DFT results

AlGa2N3 (space group Pm), neutral Al antisite on the Ga site (site 3 of 4), 24 atoms per supercell by HSE06 hybrid DFT => calculated largest gap near E_F 3.873 eV, calculated energy gap between occupied and unoccupied states 3.873 eV; vs experiment: AlGa2N3 (alloy, P63mc): band gap 4.09 eV (film, photoluminescence peak)
NiAs-type CuSn, Pd on the Sn site, 1 of 16 replaced by BEEF-vdW => DOS near E_F (about ±0.4 eV) 0.384 states/eV per atom
B3CoFeNi (space group Cm), Li on the Ni site (site 2 of 2), 1 of 6 replaced by DFT (PBEsol) => substitutional energy 0.90 eV
scheelite-type MoO4Pb by DFT (PBEsol) => calculated E_g 2.50 eV
Mo2SSeTe2, Cl on the Se site in a sheet, 1 of 6 replaced by r2SCAN meta-GGA (remark: doubtful) => electron work function 4.03 eV
Ge2SeTe (space group P2_1/m), two-dimensional (2D) nanosheet, layer count 1 by rev-vdW-DF2 => mean NN distance 2.649 Å, vertical distance between the top and bottom atoms 8.799 Å, unit-cell parameter a 4.076 Å, lattice constant b 4.298 Å
AlAu3Ba2Zn4 (space group P-4m2) by r2SCAN meta-GGA => unit-cell parameter a 4.509 Å, unit-cell parameter c 11.08 Å
AlAs2Ga3P2 (space group Fmm2) by SevenNet-0 (machine-learned potential) => atomic volume 22.1 A^3/atom